formula	space group	system	functional	result	measured
ZnSiN2	No. 160	-	GGA-PBE	volume 10.8 Å³/atom	-
Sr4MgZnN4	No. 65	(100) facet, 5.4 Å film	LDA	calculated band gap 0.28 eV	-
α-Sn	Fd-3m	-	r²SCAN	Poisson's ratio (Hill average) 0.255; longitudinal speed of sound in a polycrystal 3.706 km/s; transverse speed of sound in a polycrystal 2.125 km/s; elastic Debye temperature 214.1 K	Debye temperature = 210 K (gray); Sn (I41/amd): transverse speed of sound = 1600 m/s, or 1.6 km/s (polycrystal); Sn (beta (white tin), I41/amd): Poisson's ratio = 0.33; Sn (phase not stated): longitudinal speed of sound = 3.32 km/s (bulk (plate) velocity)
chalcopyrite CuInSe2	I-42d	(110) surface, 6.1 Å film	GGA-PBEsol	ionization energy 5.17 eV	CuInSe2 (I-42d): ionisation energy = 5.65 eV (single crystal, (011) face, photoelectron spectroscopy)
TiAl2	No. 141	(001) facet, 18.1 Å film	GGA-PBE	density of states within about 0.2 eV of the Fermi level 0.436 states/eV per atom	-
RbBSe3	No. 14	-	PET-MAD-S 1.6+D3(BJ) (machine-learned potential)	volume 26.1 Å³/atom	volume = 26.77 Å³/atom (diffraction)
MoTe4Br	P-1	Cl substituting for Te (site 3 of 4), 1 in 16	optB88-vdW	calculated widest gap near the Fermi level 0.255 eV; calculated gap between filled and empty levels 0.144 eV	-
Li2Mg3As2Se	No. 123	P_Se, 1 in 4	GGA-PBEsol	density of states within about 0.4 eV of the Fermi level 0.251 states/eV per atom	-
BaSrF4	R-3m	-	HSE06@PBE	calculated smallest direct gap 8.615 eV	-
Si2GeS6	No. 5	-	PET-OMAD-S+D3(BJ) (machine-learned potential)	transverse speed of sound in a polycrystal 2.343 km/s; elastic Debye temperature 285.8 K	-
wurtzite CdO	No. 186	(11-20) facet, 3.6 Å film	r²SCAN	surface energy 0.72 J/m2	CdO (Fm-3m): mean surface energy = 0.5 J/m² (rough surface enthalpy from heat of dissolution of powder, heat of solution calorimetry)
CoPtGeSi	No. 26	(010) facet, 6.0 Å film	PET-OMat-S (machine-learned potential)	surface energy 1.60 J/m2	-